Task: estimate the DFT-r2SCAN result for Pb₄PtSe₂Te₃ (I4mm).
Answer: density of states within about 0.2 eV of the Fermi energy 0.227 states/eV per atom

Q: What does PET-OMat-S (machine-learned potential) give for Co₂BiSbO₆ (R-3)?
A: The min. optical phonon freq. at Γ (imag. as negative) is 91.00 cm-1.

Q: What does DFT-PBEsol give for Mo₄Ru₅Al (P4/mmm)?
A: The density of states within about 0.2 eV of the Fermi energy is 0.952 states/eV per atom.

Experiment gives ZnS (phase not stated) at ambient pressure an electron mass of 0.28 m_e (300 K).
Task: estimate the DFT-r2SCAN result for ZnS (P6₃mc) (pressure: 10 GPa).
Answer: electron band mass 0.21 m₀

Task: estimate the DFT-r2SCAN result for ZnPd₂Ag (Fm-3m).
Answer: density of states within about 0.2 eV of the Fermi energy 0.186 states/eV per atom and mean Fermi velocity ⟨vF⟩ 9.655 10⁵ m/s

Q: What does SevenNet-l3i5 (machine-learned potential) give for Cs₄F₃Br (Pmmm)?
A: The formation enthalpy is -2.42 eV per atom.

Task: estimate the PET-OMat-S (machine-learned potential) result for NiAgGa₄ (P4/mmm) (under uniaxial strain of -1% in the [001] direction).
Answer: strain energy per atom 0.233 meV per atom and uniaxial tensile stress (negative in compression) -0.424 GPa

When Ba2In2O5 (Ima2) is measured, the optical gap is 2.94 eV (at an unstated temperature, by diffuse reflectance spectroscopy, on a polycrystal).
Q: What does DSH give for Ba2In2O5 (Ima2) (+1% uniaxial strain along [010])?
A: The calculated minimum direct band gap is 3.123 eV.

Task: estimate the PET-OMat-S (machine-learned potential) result for MnCo₂Pd₉ (P4/mmm) (fixed MnCo₂Ni₉ cell).
Answer: elastic modulus C44 310.1 GPa, ν_VRH 0.366, longitudinal wave speed cL in a polycrystal 8.192 km s⁻¹, speed of sound (shear waves, polycrystal) 3.768 km s⁻¹ and Debye characteristic temperature from elastic data 568.7 K

Q: What does DFT-r2SCAN give for Y₂BiTe (P4/mmm)?
A: The density of states within about 0.4 eV of the Fermi energy is 0.393 states/eV per atom and the energy relative to the R-3m ordering is -4.201 meV per atom.

Q: What does DFT (LDA) give for YSc₂Ga₂N₅ (I4/mmm) (fixed YSc₂In₂N₅ cell)?
A: The calculated bandgap energy is 0.00 eV.

Task: estimate the DFT-PBEsol result for Ag₄CuIn₃ (P3m1) ((11-20) biaxial strain, ε = +0.8%).
Answer: atomic volume 18.5 Å3/atom

Task: estimate the DFT-r2SCAN result for PbHfS3 (R3c).
Answer: energy relative to the Pm-3m phase -177.3 meV per atom

Task: estimate the DFT-r2SCAN result for LaBiSc₂O₆ (Pmn2₁) (fixed LaBiIn₂O₆ cell).
Answer: electron band mass 1.19 m₀

Task: estimate the DFT-PBEsol result for high quartz (SiO₂) (+1.6% [0001] uniaxial strain, lateral dimensions fixed) (remark: doubtful).
Answer: directionally averaged hole effective mass (harmonic mean) 2.592 m₀

Task: estimate the SevenNet-0 (machine-learned potential) result for PtNiGeSi (Pm).
Answer: atomic volume 14.4 Å3/atom

Q: What does DFT-PBEsol give for Li₂BeSi (F-43m)?
A: The atomic volume is 11.6 Å3/atom.

Task: estimate the DFT-PBEsol result for CoPdAs (P4/nmm).
Answer: density of states within about 0.2 eV of the Fermi energy 0.199 states/eV per atom, VRH shear modulus G 54.26 GPa, VRH-averaged elastic modulus E 148.6 GPa, elastic modulus C11 254.1 GPa, elastic modulus C12 147.7 GPa and elastic modulus C13 143.9 GPa

Q: What does DFT-r2SCAN give for Ga₄AlBAs₆ (P3m1)?
A: The VRH shear modulus G is 49.46 GPa, the VRH-averaged elastic modulus E is 122.7 GPa, the elastic modulus C11 is 145.8 GPa, the elastic modulus C12 is 46.77 GPa and the elastic modulus C13 is 36.97 GPa.

Task: estimate the rev-vdW-DF2+SOC result for CrSCl (Pmmn).
Answer: highest spin magnetic moment among all atomic sites 2.883 μB and max. abs. orbital moment on a single atom 0.025 μB

Task: estimate the PET-OMAD-S (machine-learned potential) result for ordered Ga₀.₆₂₅Al₀.₃₇₅Bi (Amm2).
Answer: formation enthalpy 0.08 eV per atom

Experiment gives MnSe0.5Te0.5 (alloy, P63mc) a band gap of 2.7 eV (film, UV-visible optical transmission).
Q: What does DFT-HSE06 give for ordered MnSe₀.₅Te₀.₅ (P3m1) (remark: not the ground state)?
A: The calculated bandgap energy is 1.26 eV.

In experiments on unstrained Fe2CoGe (F-43m), the saturation moment per atom is 1.25 μB (polycrystal, 5 K, SQUID magnetometry at 5 T).
Task: estimate the DFT-PBEsol result for Fe2CoGe (F-43m) (+2% biaxial strain in the (110) plane).
Answer: magnetization M 1.26 μB per atom

As measured, unstrained TaN (P-6m2) has a volume of 10.78 Å³/atom (diffraction).
Q: What does vdW-DF3-opt2 give for theta-TaN ((10-10) biaxial strain, ε = -3.6%)?
A: The atomic volume is 10.2 Å3/atom.

Task: estimate the DFT-HSE06 result for AgTeS₂ (Pmn2₁) (pressure: 1 GPa).
Answer: calculated bandgap energy 0.00 eV

Task: estimate the PET-OMat-S (machine-learned potential) result for ordered In₀.₈₇₅Ga₀.₁₂₅As₀.₅P₀.₅ (Pm).
Answer: bulk modulus B0 54 GPa

Task: estimate the MACE-MPA-0 (machine-learned potential) result for Ti₂Cr₂CN₃ (Cmm2) (under uniaxial strain of +0.5% in the [001] direction).
Answer: atomic volume 9.0 Å3/atom

Task: estimate the DFT-r2SCAN result for InGa₄P₂N₂Sb (Cm).
Answer: density of states within about 0.2 eV of the Fermi energy 0.106 states/eV per atom

Q: What does rVV10 give for FeRh₄ZnPb₂ (P4/mmm)?
A: The bulk modulus B0 is 143 GPa.

Task: estimate the rVV10 result for C₄H₈CuN₂O₄ (P2₁/c) (pressure: 2 GPa) (remark: doubtful).
Answer: electron band mass 3.84 m₀

Q: What does PBEsol+DMFT give for MoNbSeTe3 (P3m1) (on the lattice of MoVSeTe3)?
A: The max. long-lived d moment (PM state) is 0.314 μB, the largest instantaneous d-shell moment m_inst is 1.800 μB and the quasiparticle mass enhancement factor m*/mb is 1.190.

Q: What does DFT-PBEsol give for PtN₂ (Pa-3) ((111) biaxial strain, ε = -1.5%)?
A: The electron band mass is 0.74 m₀.